DFT results

We ran PBE on LuMn2BSi (space group Cmcm) and found that its volume is 14 Å³/atom. Experimentally, Rh2CuSn (Fm-3m) has a volume of 14.51 Å³/atom (diffraction). We ran PBEsol on Heusler Rh2CuSn (space group Fm-3m) and found that its volume is 15 Å³/atom.